Calculated properties

## ZrMnGe$_{2}$ (Pbam), double counting: fixed, kelvin: 600
r2SCAN+DMFT at 600 K with a fixed double counting, paramagnetic results
paramagnet's gap by DMFT: 0.0 eV
paramagnet's largest lasting local moment along one axis by DMFT: 1.67 μB
largest instantaneous local moment along one axis by DMFT: 2.53 μB

## Nb$_{3}$GaC$_{2}$ (P6$_{3}$/mmc), (0001) face
the study of adsorption in the RPA (on RPBE's orbitals and structures) results
energy of CO on one atom less that at its best other site, in the RPA: 0.65 eV

## MgSn(SO$_{4}$)$_{3}$ (R3), NM calculation
r2SCANh results
volume: 13 Å³/atom

## Ti$_{4}$SiN$_{2}$ (Cmcm), neutral nitrogen monovacancy, nitrogen-rich environment
r²SCAN results
formation energy: 4.0 eV

## ZnBeTe2 (P-4m2)
DD-RSH-CAM with spin-orbit coupling results
computed band gap: 2.6 eV

## TiRh$_{4}$ (I4/m)
r²SCAN results
density: 10.92 g/cm³
energy above competing phases: 74 meV/atom
cohesive energy: 5.76 eV/atom
states at Fermi level: 0.66 per eV per atom

## GeSi3O8 (Immm)
r²SCAN results
density: 4.82 g/cm³
energy above competing phases: 131 meV/atom
cohesive energy: 5.94 eV/atom

## CoCdIn$_{2}$ (P4$_{2}$/mnm)
r2SCAN+rVV10 results
density: 8.42 g/cm³
energy above competing phases: 26 meV/atom
cohesive energy: 2.89 eV/atom
states at Fermi level: 0.30 per eV per atom

## Hf2Al (I4/mcm), (110) surface
PBEsol results
surface energy: 2.1 J/m2

## Re$_{3}$Ni (Pm$\bar{3}$m)
r²SCAN results
formation energy: 0.0 eV/atom

## In5Bi (R32)
r²SCAN results
magnetic moment: 0.0 μB/atom

## NaSrSnNbO$_{6}$ (F$\bar{4}$3m)
r2SCAN+rVV10 results
bulk modulus: 184 GPa

## CrO$_{2}$F$_{2}$ (P2$_{1}$/c)
r2SCAN+rVV10 results
volume: 12 Å³/atom
observed: volume = 12.49 Å³/atom (153 K, diffraction)

## CuNi$_{3}$O$_{6}$ (Cmmm), (110) face
r²SCAN results
surface energy: 1.2 J/m2

## NaInTe$_{2}$ (I4/mcm)
HSE06 results
computed band gap: 1.4 eV

## Heusler ScPd$_{2}$Sn (Fm$\bar{3}$m), (111) face
r²SCAN results
work function: 4.7 eV

## Sc$_{2}$Ge$_{2}$O$_{7}$ (P2$_{1}$/c)
r2SCAN+rVV10 results
computed band gap: 4.5 eV

## Mn$_{2}$Ga$_{2}$Si (P$\bar{3}$m1), (01$\bar{1}$1) face
r²SCAN results
surface energy: 1.2 J/m2

## Ti3CP (Cmcm)
r²SCAN results
density: 4.75 g/cm³
cohesive energy: 6.16 eV/atom
states at Fermi level: 0.452 per eV per atom

## SrZn$_{2}$N$_{2}$ (P$\bar{3}$m1)
HSE06 results
computed band gap: 1.6 eV
observed: band gap = 1.6 eV (powder)

## PrRu4As12 (Im-3), (110) surface
r²SCAN results
surface energy: 1.3 J/m2

## CaRhIn (Pnma)
r²SCAN results
bulk modulus: 78 GPa

## BaNiTeO6 (P312), neutral Ni vacancy, Ni-rich
r2SCAN+U results
formation energy: 6.2 eV

## TiTa$_{2}$B$_{4}$ (Immm)
r²SCAN results
computed band gap: 0.0 eV